Calculated properties

* IrGa3 [P42/mnm]: r2SCANh ΔH_f -0.44 eV atom⁻¹ [lab value: formation enthalpy = -165 kJ/mol (298 K, direct synthesis calorimetry)]
* Ta3S2 [I4/mmm], no spin: r2SCAN+D4 ΔH_f -0.75 eV atom⁻¹